First-principles data

PET-OMat-S (machine-learned potential) run on Nb3GeC [Cmcm] finished: bulk modulus B0 = 195 GPa
r²SCAN+D3(BJ) run on V2ZrHf2Se10 [C2/m], P substitutional on Se (next to 2 Hf and 1 V), 5% P (remark: doubtful: the cells may differ in a second way, such as a distortion that only some of them made, so their differences needn't come from the stated change) finished: electronic density of states near the Fermi level (within about 0.4 eV) = 0.345 states/eV per atom, DOS spin polarization near EF = 51.71 %, total spin moment per cell = 3.857 Bohr magnetons
mBEEF run on ordered Hf0.75Ti0.25S1.25Se0.75 [Cm] finished: directionally averaged hole effective mass (harmonic mean) = 0.401 m0
HSE run on rutile GeO2 [P42/mnm], B substituting for Ge, 6.25% B finished: computed largest energy gap near the Fermi level = 2.161 eV, computed gap between the highest occupied and lowest unoccupied levels = 1.600 eV, total spin moment per cell = 1 Bohr magnetons, maximum local spin moment = 0.771 Bohr magnetons [measured: undoped GeO2 (rutile, P42/mnm): band gap 4.68 eV (10 K, optical absorption)]
r²SCAN run on OsRb2F2Cl4 [C2/m], neutral Rb self-interstitial, 36-atom cell finished: maximum host-atom displacement Δr_max = 2.069 angstrom
r²SCAN run on ZnCaBa, slab model of the (110) surface, about 11 Å thick, with La for the outermost Ba finished: E_vac − EF = 3.03 eV
r²SCAN run on Ir5MoV4 [P4/mmm] finished: ΔEf = -0.51 eV atom⁻¹
r²SCAN+SOC run on Rh3LaMg9 [P-1], neutral vacancy on the Rh sublattice (next to 10 Mg), 26-atom cell, from the pure elements (remark: doubtful: it includes the strain energy of another functional's geometry) finished: E_form = 2.07 eV
r²SCAN run on Al5NiRu5Nb [I-4m2], neutral vacancy on the Al sublattice (site 1 of 3), 24-atom cell finished: average nearest-neighbor outward relaxation at the defect site = -0.017 angstrom, maximum host-atom displacement Δr_max = 0.046 angstrom
HSE run on Al3Ga2Ti [P-4m2] finished: computed bandgap = 0.00 eV
HSE run on CaK3HP2O8 [C2/m], neutral vacancy on the O sublattice (3-fold site), 30-atom cell finished: computed largest energy gap near the Fermi level = 4.799 eV, computed gap between the highest occupied and lowest unoccupied levels = 4.799 eV
GGA-PBEsol run on CdZn7S6Te2 [P3m1], neutral S vacancy (site 6 of 6), 48-atom cell, from the pure elements finished: E_form = 3.54 eV
r²SCAN+D3(BJ) run on AlHgCdAgS4 [Ama2] finished: electron band mass = 0.19 m0
MACE-MPA-0 (machine-learned potential) run on Cu4Co3(11-20) surface [R3m], 6.2 Å film finished: surface energy σ = 1.89 J m-2
DFT-LDA run on Ni4TiMg [F-43m] finished: electronic density of states near the Fermi level (within about 0.4 eV) = 0.838 states/eV per atom
GGA-PBEsol run on Rh4Ni [I4/m], (101) surface, 9.4 Å film finished: electronic density of states near the Fermi level (within about 0.2 eV) = 1.662 states/eV per atom
r²SCAN+SOC run on YZnIn6 [P4/mmm], Al substituting for In (site 1 of 2), 1 in 24 finished: electronic density of states near the Fermi level (within about 0.4 eV) = 0.454 states/eV per atom
HISS run on Ga3PdIr2(1 1 0) surface [P4/mmm], 6.2 Å film finished: computed bandgap = 0.00 eV
r²SCAN run on Pt3Y7 [P6_3mc] finished: electronic density of states near the Fermi level (within about 0.4 eV) = 1.298 states/eV per atom
r²SCAN run on RuTaBaAs2 [I-4m2] finished: a = 3.974 angstrom, unit cell dimension c = 14.18 angstrom
r²SCAN run on SrCd2As2 [P-3m1], Li substituting for Cd, 1 in 12 finished: a = 4.466 angstrom, unit cell dimension c = 7.451 angstrom, average bond length at the dopant site (4 nearest neighbors) = 2.716 angstrom, relative change in volume per atom = -0.812 %
GGA-PBEsol run on BiTb2O2(1 0 0) surface [I4/mmm], 5.8 Å film finished: E_vac − EF = 3.06 eV
GGA-PBEsol run on SrBa2Na3AsSb2 [Amm2] finished: atomic volume = 31.8 Å³/atom
HSE12s run on dihafnium silicide, slab model of the (10-10) surface, about 12 Å thick, with Ti for the outermost Hf finished: electronic density of states near the Fermi level (within about 0.2 eV) = 0.455 states/eV per atom, DOS spin polarization near EF = -21.50 %, maximum local spin moment = 1.374 Bohr magnetons
GGA-PBEsol run on SrMgZn, (001) film, about 8 Å thick (on the ordered crystal's own axes) finished: electronic density of states near the Fermi level (within about 0.2 eV) = 0.768 states/eV per atom
HSE run on MgTl2Cl4 [C2/m] finished: minimum distance between any two atoms = 2.466 angstrom
TM run on AgIn2SbTe2 [Cmc21], (110) surface, 13.7 Å film finished: valence band maximum below the vacuum level = 4.53 eV
SevenNet-l3i5 (machine-learned potential) run on KGaSb4 [Pnma], Si substituting for Ga, 1 in 8 finished: ΔE_sub = 0.64 eV
r²SCAN+D3(BJ) run on Te2SeO7 [Pmn2_1], 2D sheet, 2 layers finished: valence band maximum below the vacuum level = 8.41 eV
r²SCAN run on Cd2Si2P3As [C2] finished: bulk modulus B0 = 80 GPa
r²SCAN+SOC run on CuAg2NTe4 [P-42_1m] finished: ΔEf = 0.31 eV atom⁻¹
r²SCAN run on Pd2HfSr [P4/mmm] finished: a = 3.405 angstrom, unit cell dimension c = 7.473 angstrom, D_calc = 9.180 g/cm^3, avg. NN distance rNN = 2.932 angstrom, minimum distance between any two atoms = 2.796 angstrom